First-principles data

Tl2SnSb2Se6 [P-3] was studied in r2SCAN+rVV10, where its crystallographic density D_x equals 6.31 g/cm³, its decomposition energy (negative if stable) equals 20 meV atom⁻¹ and its cohesive energy per atom equals 3.11 eV/atom.

Within r2SCAN meta-GGA, bismuth iridium selenide (BiIrSe) [Pca2₁] is found to have a B_0 of 130 GPa.

Within r2SCAN+rVV10, lithium hexahydroxoplatinate(IV) (Li₂Pt(OH)₆) [R-3] is found to have a volume of 7.5 Å³/atom.

Within GGA-PBE, beryllium titanium nitride (BeTiN₂) [P3m1] is found to have a total magnetic moment per atom of 0.00 Bohr magnetons per atom.

Within r2SCAN meta-GGA, rock-salt indium(III) nitride is found to have a volume of 12.6 Å³/atom. In experiments on InN (P63mc), the volume is 15.39 Å³/atom (diffraction).

Within r2SCAN meta-GGA, intermetallic Lu₅Rh₃ [P6₃/mcm] is found to have a crystallographic density D_x of 11.43 g/cm³, a decomposition energy (negative if stable) of 26 meV atom⁻¹, a cohesive energy per atom of 5.54 eV/atom and a DOS at the Fermi level of 0.60 per eV per atom.

Within HSE06 hybrid DFT, barium germanide (Ba₂Ge) [Fm-3m] is found to have a computed E_g^dir of 0.33 eV.

rubidium tungsten chloride (RbWCl₄) [P4/mmm] was studied in r2SCAN+U+rVV10, where its total magnetic moment per atom equals 0.00 Bohr magnetons per atom.

cesium lithium yttrium fluoride (Cs₂LiYF₆) [Fm-3m] was studied in an optimally tuned hybrid (PBE-based, with a spin-orbit correction), where its min. direct gap minus E_g (optimally tuned hybrid DFT) equals 0.00 eV.

Within r2SCAN+rVV10, manganese fluoride (Mn₃F₈) [C2/m] (remark: the magnetic order is undecided) is found to have a total magnetic moment per atom of 0.00 Bohr magnetons per atom.

ruthenium iridium beryllium silicide (Ru₂Ir₃Be₄Si) [R-3m] was studied in r2SCAN meta-GGA, where its computed energy band gap equals 0.00 eV.

ordered Bi₂Te₁.₅S₁.₅ [Pm] was studied in GGA-PBE, where its volume equals 33.0 Å³/atom.

Within GGA-PBE, tetragonal K2SnCl6 [P4/mnc] is found to have a volume of 30.4 Å³/atom. As measured, it has a volume of 27.61 Å³/atom (diffraction).

barium strontium molybdenum oxide (Ba₂SrMoO₆) [P2₁/c] was studied in HSE06 hybrid DFT, where its computed E_g^dir equals 3.69 eV.

Within GGA-PBE, OsCdP8 [P-1] is found to have a volume of 17.8 Å³/atom.

lithium metaborate (LiBO₂) [Pca2₁] was studied in HSE06 hybrid DFT, where its E_form equals -2.49 eV/atom. Measurements on LiBO2 (P21/c) find a formation enthalpy of -1019.2 kJ/mol (298.15 K).

Tl₃SbSe₃ [P2₁3] was studied in r2SCAN+rVV10, where its crystallographic density D_x equals 7.65 g/cm³, its decomposition energy (negative if stable) equals -12 meV atom⁻¹ and its cohesive energy per atom equals 2.99 eV/atom.

Within GGA-PBE, Mg3S2F2 [R-3m] is found to have a total magnetic moment per atom of 0.00 Bohr magnetons per atom.

zirconium niobium silicide (Zr₃Nb₂Si₄) [P4₁2₁2] was studied in r2SCAN meta-GGA, where its crystallographic density D_x equals 6.13 g/cm³, its decomposition energy (negative if stable) equals -10 meV atom⁻¹, its cohesive energy per atom equals 6.34 eV/atom and its DOS at the Fermi level equals 0.17 per eV per atom.

Within HSE06 hybrid DFT, CaZn2N2 [Ibca] is found to have a computed E_g^dir of 1.46 eV. In experiments on CaZn2N2 (crystalline CaZn2N2, P-3m1), the band gap is 1.9 eV (powder, 300 K, optical absorption).

Within r2SCAN meta-GGA, thallium hexafluoroantimonate (TlSbF₆) [R-3m] is found to have a volume of 16.7 Å³/atom.

Within HSEsol, Sr₃AsCl₃ [Pm-3m] is found to have a volume of 31.3 Å³/atom.

Hf2V3Al [P63/mmc] was studied in GGA-PBE, where its computed energy band gap equals 0.00 eV.

Within r2SCAN meta-GGA, orthorhombic CoEuO₃ is found to have a volume of 10.5 Å³/atom.

Within r2SCAN meta-GGA, NiFe2CrO6 [R3] is found to have a total magnetic moment per atom of 0.00 Bohr magnetons per atom.

Pb7Hg3S10 [C2/m] was studied in r2SCAN+rVV10, where its crystallographic density D_x equals 7.54 g/cm³, its decomposition energy (negative if stable) equals 18 meV atom⁻¹ and its cohesive energy per atom equals 3.26 eV/atom.

SrIrP [P213] was studied in GGA-PBE, where its computed energy band gap equals 0.00 eV.

titanium vanadium antimonide (TiVSb) [P4/nmm] was studied in r2SCAN meta-GGA, where its largest site-resolved magnetic moment equals 1.41 μB, its volume magnetization μ_0M equals 0.00 T, its spin polarization ratio at the Fermi energy (absolute value) equals 0.0 % and its magnetic energy difference ΔE = E_other − E_FM (lowest-energy other order) equals -56 meV per magnetic atom.

V3Te [Pm-3n] (double counting: fixed, kelvin: 600) was studied in PBEsol+DMFT at 600 K with a fixed double counting, where its proportion of states on the magnetic ions at the poorer edge of the DMFT band gap, defined as 0 if the gap is absent or set by a broad band equals 0.0 %.

NaSnC6 [P-3m1] was studied in r2SCAN+rVV10, where its volume equals 13.9 Å³/atom.

Within r2SCAN meta-GGA, lanthanum copper oxide (La₃Cu₃O₇) [Cm] is found to have a crystallographic density D_x of 5.47 g/cm³, a decomposition energy (negative if stable) of 67 meV atom⁻¹ and a cohesive energy per atom of 5.71 eV/atom.

Within GGA-PBE, scandium ruthenium boride (Sc₂RuB₆) [P6/mmm] is found to have a total magnetic moment per atom of 0.00 Bohr magnetons per atom.